According to MEAM (force field), PdNi intermetallic (Pm-3m, No. 221) (remark: without LO-TO splitting) has a highest Γ-point phonon frequency of 274 1/cm.
At the PBE level, Ti3P2Te3 (P-62m, No. 189) (lattice fixed to that of Ti3P2Se3) shows a mean distance to the closest neighbouring atom of 2.539 Å and a mean bond length between the Te site and its 3 nearest neighbours of 2.513 Å.
At the WC level, ordered AlAs0.5Sb0.5 (P3m1, No. 156) shows a theoretical lowest direct bandgap of 0.315 eV.
According to r2SCAN, Sr2TiNbO6 (strontium titanium niobium oxide) (I4/m, No. 87) (-1% [100] uniaxial strain) has a cell length c of 7.995 Å, a D_calc of 5.476 g/cm3, a mean distance to the closest neighbouring atom of 2.120 Å, a distance from strontium to the closest atom in its first coordination shell of 2.671 Å, a maximum first-shell bond length around strontium of 2.959 Å and a mean strain normal to the load axis of 0.259 %.
At the MACE-MPA-0 (machine-learned potential) level, LiO (lithium oxide) (P42/mmc, No. 131) shows a cell volume per atom of 11.3 Å³/atom. When LiO (P63/mmc) is measured, the volume is 8.37 Å³/atom (diffraction).
At the PET-OMat-S (machine-learned potential) level, Cd3S2Se (I-4m2) shows a G_Hill of 16.73 GPa, a polycrystalline Young's modulus (Hill) of 45.16 GPa, an elastic modulus C11 of 78.10 GPa, an elastic modulus C12 of 28.72 GPa, an elastic modulus C13 of 43.64 GPa and an elastic modulus C33 of 63.01 GPa.
At the rev-vdW-DF2 level, PtPdSe3S (P21) (+1.5% uniaxial strain along [010]) shows a cell volume per atom of 21.8 Å³/atom.
At the SevenNet-l3i5 (machine-learned potential) level, MgZnHf2O6 (magnesium zinc hafnium oxide) (R3, No. 146) shows a cell volume per atom of 11.8 Å³/atom.
According to r2SCAN, KCrS2 (R-3m) (-1.2% biaxial strain in the (0001) plane) has a maximum local spin moment of 3.076 μB, an energy relative to the unstrained structure of 2.649 meV atom⁻¹ and an average in-plane stress (tensile positive) of -1.696 GPa. Experimentally, unstrained KCrS2 (R-3m) has an ordered moment of 3.04 μB (powder, for Cr, neutron diffraction).
At the HSE06@PBE level, SnGeSb4Te8 (P2/m, No. 10) (+0.75% [100] uniaxial strain) shows a theoretical E_g of 0.33 eV.
According to SevenNet-0 (machine-learned potential), Sn3HfO8 (Cmmm) has a cell volume per atom of 12.6 Å³/atom.
At the PBEsol level, RuNiSi2 (ruthenium nickel silicide) (P4/mmm, No. 123) shows an enthalpy of formation of -0.53 eV atom⁻¹.
According to PBEsol, Co3Pd intermetallic (R-3m, No. 166) has a cell volume per atom of 11.6 Å³/atom.
At the PET-OMat-S+D3(BJ) (machine-learned potential) level, ordered Zr0.5Ti0.5O2 (Pmn21, No. 31) ((010) in-plane biaxial strain of +0.8%) shows an energy relative to the unstrained structure of 1.352 meV atom⁻¹ and an average in-plane stress (tensile positive) of 1.367 GPa.
According to r2SCAN, dhcp Al (P63/mmc) (at 3 GPa) has a lattice parameter a of 2.797 Å, a cell length c of 9.111 Å, a D_calc of 2.902 g/cm3, a mean distance to the closest neighbouring atom of 2.792 Å, a distance from aluminum to the closest atom in its first coordination shell of 2.792 Å and a maximum first-shell bond length around aluminum of 2.797 Å. When Al (fcc, Fm-3m) at ambient pressure is measured, the density is 2.71 g/cm³ (293 K).
According to CHGNet 0.3.0 (machine-learned potential), ordered Cd0.75Zn0.25Se (Pm, No. 6) (under an applied pressure of 2 GPa) has a cell volume per atom of 27.1 Å³/atom.